DFT results

isotropic Eliashberg theory in PBEsol, with spin-orbit coupling gives rocksalt CTa (space group Fm-3m, no. 225) a Tc (iso. Eliashberg, w/ SOC) of 7.9 K.
r2SCAN+rVV10 predicts that CaSnSr (space group Pnma, no. 62) has a calculated density of 3.95 g/cc, an E_hull (compound itself excluded from the hull) of -36 meV atom⁻¹ and an atomization energy per atom of 3.36 eV/atom.
Experiment gives MoS2 (P63/mmc) a hole mass of 0.8 m_e (2H, in the basal plane, 20 K, ARPES). a calculation of effective masses (r2SCAN on HSE06+D3's structure, without spin-orbit coupling) gives MoS2 (space group P63/mmc, no. 194) a mh* along the lightest direction of 0.58 m0, a hole effective mass in the heaviest direction of 0.93 m0, a VB1–VB2 splitting at the VBM of 1.22 eV, a smallest vertical gap to the next band up among states near the conduction band edge of 0.70 eV and a closest approach in energy of the top valence band to the next lower band around the VBM of 0.60 eV.
Experimentally, Cl6Cs2Hf (Fm-3m) has an optical gap of 5.6 eV (powder, photoluminescence excitation maximum of the intrinsic 375 nm emission). r²SCAN predicts that Cl6Cs2Hf (space group P-3m1, no. 164) has a calculated electronic band gap of 4.63 eV.
DD-r2SCANH with spin-orbit coupling predicts that Cu2O2Sr (space group I41/amd, no. 141) has an Eg^dir − Eg (DD-r2SCANH) of 0.00 eV.
r2SCAN, of the electrons alone, at long wavelengths predicts that RbNaAl2Te4 (space group I422) has a refractive index anisotropy (Δn) of 0.274 and a refractive index n of 2.431.
anisotropic Eliashberg theory in r2SCAN gives CuH6Na2Pd (space group Fm-3m, no. 225) a superconducting transition temperature from anisotropic Eliashberg theory with the r2SCAN functional of 4.2 K.
r²SCAN predicts that alpha-NbO2 (remark: without LO-TO splitting) has a highest Γ-point phonon frequency of 777 cm-1.
r²SCAN gives O6Pb3W (space group R3, no. 146) a net magnetization of 0.00 μB per atom.
r²SCAN predicts that Sr2(C2HO4)2(C2O4)·2H2O (space group P21/c, no. 14) has a calculated electronic band gap of 3.29 eV.
HSE06 predicts that AsRhS (space group Pca21, no. 29) has a calculated smallest direct gap of 2.31 eV.
r²SCAN gives ZnBe4Se5 (space group R3m) a formation enthalpy of -0.89 eV/atom.
r2SCAN+rVV10 predicts that Ba4PtSe3 (space group Pm-3m) has a minimum optical vibrational frequency of 43 cm-1 and a highest Γ-point phonon frequency including LO–TO splitting of 167 cm-1.
a learned potential, quasi-harmonic to first order, on a structure that the potential relaxed and DFT didn't predicts that skutterudite Os4Sb12Sr has an axial thermal expansivity (1/c)(dc/dT) at 300 K from an ML potential of 7.7 ppm/°C.
HSE06 gives cubic Ca3Cl3P a calculated smallest direct gap of 2.75 eV.
LDA gives O3W (space group P63, no. 173) a net magnetization of 0.00 μB per atom.
Boltzmann equation in r2SCAN+rVV10 predicts that CuDy3Se7Si (space group P63, no. 173) (temperature: 300) has a mean κ_lat at T = 300 K obtained by solving the phonon Boltzmann equation with r2SCAN force constants of 1.42 W/(m K), a r2SCAN BTE phonon thermal conductivity κph in the direction of poorest heat conduction at 300 K of 1.39 W/(m K), a ratio of κL in the most conductive direction to that in the least conductive at 300 K (Boltzmann transport, r²SCAN) of 1.08, a mean relative phonon linewidth at 300 K (dispersion-corrected r2SCAN) of 2.0 % and a coherence fraction κC/(κP + κC) at 300 K in vdW-corrected r2SCAN of 13 %.
time-dependent LDA gives rocksalt MgS (space group Fm-3m, no. 225) a TDDFT principal electron energy-loss peak position of 17.5 eV.
r2SCAN+rVV10 predicts that CaGeTe2 (space group R-3m, no. 166) has an atomic volume of 29.5 Å3/atom.
PBEsol gives CdCuLa (space group P-62m, no. 189) a net magnetization of 0.00 μB per atom.
r2SCAN+rVV10 gives LaOS2Zr (space group Pnma, no. 62) (remark: the magnetic order is undecided) a largest site-resolved magnetic moment of 0.18 Bohr magnetons, a magnetisation μ0M of 0.08 T and a magnitude of the spin polarisation P at the Fermi energy of 10 %.
r²SCAN predicts that Mg2O6TeZn (space group Ibca, no. 73) has an atomic volume of 11.0 Å3/atom.
In experiments on O6SnTa2 (C2/c), the refractive index is 2.499 (at 589 nm, greatest principal value). r2SCAN, of the electrons alone, at long wavelengths gives O6SnTa2 (space group C2/c, no. 15) a refractive index n of 2.360 and a refractive index anisotropy (Δn) of 0.191.
r²SCAN gives BaHHgSb (space group P3m1, no. 156) (element: Ba) a r²SCAN minimum phonon wavenumber (q = 0 optical modes and cell-doubling modes) of 28 cm-1.
r²SCAN gives CsKP2Sn2 (space group P63/mmc, no. 194) a calculated Kane energy parameter of the lowest vertical band-to-band transition of 1.56 eV.
r2SCAN+rVV10 predicts that Ac2CCl2 (space group R-3m, no. 166) has an electron density-of-states effective mass of 2.10 m0, a lightest principal electron mass of 0.47 m0, an electron effective mass in the heaviest direction of 4.59 m0, a vertical energy gap from the conduction band edge to the next band up of 2.77 eV, a hole density-of-states effective mass of 6.57 m0 and a mh* along the lightest direction of 1.42 m0.
HSE06+D3 predicts that Cu7Ga11S20 (space group P222, no. 16) has an atomic volume of 19.1 Å3/atom.
HSE06 predicts that Al2KNaTe4 (space group P4/mcc, no. 124) has a calculated electronic band gap of 2.16 eV.
r²SCAN predicts that Ta2V3Ga (space group Cmcm) has a signed spin polarisation of the current (majority +, minority −) of 0.0 %, a min. plasma freq. over all directions of 2.27 eV, a max. eigenvalue of the ωp tensor of 3.12 eV, a resistivity–mean free path product of 17.1 10⁻¹⁶ Ω m², a resistivity × electron MFP, best axis of 13.3 10⁻¹⁶ Ω m² and a ρ0λ along the worst transport axis of 24.8 10⁻¹⁶ Ω m².
r²SCAN gives C4O4Sr (space group C2/c, no. 15) a net magnetization of 0.00 μB per atom.
GW (G0W0@r2SCAN) predicts that Li8O6Pb (space group R-3, no. 148) (start: r²SCAN) has a calculated electronic band gap of 4.97 eV.
r2SCAN+rVV10 gives Cd2CuLuSe4 (space group R3m, no. 160) a calculated electronic band gap of 1.07 eV.